Calculated properties

According to DFT (r2SCAN), orthorhombic ordered LaIn$_{2.5}$Ga$_{0.5}$ (Amm2) has an elastic stiffness constant C$_{11}$ of 108 GPa, an elastic stiffness constant C$_{12}$ of 41.1 GPa, an elastic stiffness constant C$_{13}$ of 43.9 GPa, an elastic stiffness constant C$_{22}$ of 76.1 GPa, an elastic stiffness constant C$_{23}$ of 43.8 GPa and an elastic stiffness constant C$_{33}$ of 79.1 GPa.

At the r2SCAN+SOC level, monoclinic C$_{12}$H$_{20}$N$_2$O$_2$S (P2$_1$) shows an electronic band gap at the r2SCAN+SOC level of 4.59 eV.

At the r2SCAN+U shifted to the HSE06 gap level, monoclinic KV(SO$_4$)$_2$ (C2/m) shows a long-wavelength limit of the optical refractive index n$_∞$ of 1.63, an ε$_{inf}$ of 2.67, a n(589 nm) of 1.65, a static electronic birefringence of 0.051, a refractive-index anisotropy at 589 nm of 0.061 and a V$_d$ of 42.

According to r2SCAN+rVV10, Ca2SiSe4 (Ama2) has a mean atoms-in-molecules (AIM) basin volume for Ca of 14.6 Å^3, a mean atoms-in-molecules (AIM) basin volume for Si of 7.9 Å^3 and a mean atoms-in-molecules (AIM) basin volume for Se of 35.5 Å^3.

At the DFT (r2SCAN) level, RbAcPd6O8 (Pm-3) shows a density of states at the Fermi level of 0.16 per eV per atom.

At the r2SCAN+rVV10 level, monoclinic K$_2$TlSeS (P2$_1$/m) shows an Im ε$_{inter}$ at ħω = 3 eV of 1.9 and an Im ε$_{inter}$ at ħω = 5 eV of 4.9.

At the DFT (r2SCAN) level, cubic YRh$_4$In (F$\bar{4}$3m) shows a 5p orbital population per In atom (occupied states) of 2.0 and a band center ε_5p − E$_F$ of occupied In states of -3.35 eV.

At the r2SCAN+U level, monoclinic CaV$_4$O$_8$ (Cm) shows a B$_0$ of 65 GPa.

At the r2SCAN+SOC level, IrAsSe (P213) shows a spin-orbit-induced spin splitting in the valence band of 53 meV and a spin splitting of the conduction band of 0.00 meV.

According to r2SCAN+rVV10, trigonal Ta$_2$VTe$_2$Se$_4$ (P3m1) has a 5d orbital population per Ta atom (occupied states) of 3.8, a 3d orbital population per V atom (occupied states) of 4.0, a band center ε_3d − E$_F$ of occupied V states of -1.57 eV, a 5s orbital population per Te atom (occupied states) of 1.8, a band center ε_5s − E$_F$ of occupied Te states of -11.09 eV and a 5p orbital population per Te atom (occupied states) of 4.2.

According to DFT (r2SCAN), monoclinic Ni$_2$Pt$_8$Ga (C2/m) has a volume magnetization μ$_{0M}$ of 0.26 T and a degree of spin polarisation at the Fermi energy of -22 %.

According to r2SCAN+rVV10 shifted to the HSE06 gap, monoclinic KHSO$_5$·H$_2$O (C2/c) has a long-wavelength limit of the optical refractive index n$_∞$ of 1.52, an ε$_{inf}$ of 2.31, a n(589 nm) of 1.53, a static electronic birefringence of 0.061, a refractive-index anisotropy at 589 nm of 0.063 and a V$_d$ of 84.

According to DFT (r2SCAN), triclinic Hf$_7$N$_8$ (P$\bar{1}$) has a DOS at the Fermi level (SOC included) of 0.20 per eV per atom and an atomization energy per atom with SOC of 7.27 eV atom⁻¹.

According to DFT (r2SCAN), NbRhGa2 (P4/mmm) has a lightness (L*) of 78, a color coordinate a* of -2, a color parameter b* of 6 and a chroma in the CIE L*a*b* colour space of 7.

At the DFT (r2SCAN) level, hexagonal Mg$_4$Pd$_2$InGa (P$\bar{6}$m2) shows a mean atoms-in-molecules (AIM) basin volume for Mg of 7.3 Å^3, a mean atoms-in-molecules (AIM) basin volume for Pd of 36.1 Å^3, a mean atoms-in-molecules (AIM) basin volume for In of 26.5 Å^3 and a mean atoms-in-molecules (AIM) basin volume for Ga of 23.7 Å^3.

At the DFT (r2SCAN) level, orthorhombic SrMgZnAl$_2$ (Imm2) shows a ΔH$_f$ of -0.2 eV atom⁻¹.

According to DFT (r2SCAN), tetragonal NiIrIn$_2$ (P4/mmm) has a nearest-neighbour Ni–In distance of 2.71 Å and a nearest-neighbour Ir–In distance of 2.80 Å.

According to DFT (r2SCAN), monoclinic magnesium niobate (MgNb$_2$O$_6$) (P2$_1$/c) has a mean atoms-in-molecules (AIM) basin volume for Mg of 4.5 Å^3, a mean atoms-in-molecules (AIM) basin volume for Nb of 9.3 Å^3 and a mean atoms-in-molecules (AIM) basin volume for O of 14.1 Å^3.

According to DFT (r2SCAN), tetragonal Zr$_2$TiGa$_2$ (P4/mbm) has an elastic stiffness constant C$_{11}$ of 209 GPa, an elastic stiffness constant C$_{12}$ of 66.1 GPa, an elastic stiffness constant C$_{13}$ of 86.7 GPa, an elastic stiffness constant C$_{33}$ of 173 GPa, an elastic stiffness constant C$_{44}$ of 105 GPa and an elastic stiffness constant C$_{66}$ of 86.2 GPa.

At the r2SCAN+rVV10 level, C15H16ClN3O4 (P-1) shows an energy separation ΔE to the next valence band of 0.08 eV.

At the hybrid DFT (HSE06) level, tetragonal tin(II) sulfide (SnS) (P4/m) shows a computed smallest direct gap of 1.34 eV, a computed band gap including spin-orbit coupling of 1.19 eV and a computed smallest direct gap including spin–orbit coupling (SOC) of 1.33 eV. Measurements on SnS (orthorhombic alpha, Pnma) find a smallest direct gap of 1.5 eV. Measurements on SnS (orthorhombic distorted rocksalt) find a band gap of 1.1 eV.

At the DFT (r2SCAN) level, rhombohedral TaNb$_6$Co$_6$ (R$\bar{3}$m) shows a Co–Co nearest-neighbor distance of 2.42 Å, a nearest-neighbour Ta–Co distance of 2.51 Å, a Nb–Nb nearest-neighbor distance of 2.58 Å and a nearest-neighbour Nb–Co distance of 2.68 Å.

According to DFT (r2SCAN), hexagonal Zr$_6$MnP$_2$ (P$\bar{6}$2m) has a nearest-neighbour Zr–Mn distance of 2.62 Å and a nearest-neighbour Zr–P distance of 2.78 Å.

According to r2SCAN+U, triclinic CsRb$_2$V$_3$F$_{12}$ (P$\bar{1}$) has a mean atoms-in-molecules (AIM) basin volume for Cs of 31.3 Å^3, a mean atoms-in-molecules (AIM) basin volume for Rb of 28.7 Å^3, a mean atoms-in-molecules (AIM) basin volume for V of 7.9 Å^3 and a mean atoms-in-molecules (AIM) basin volume for F of 15.4 Å^3.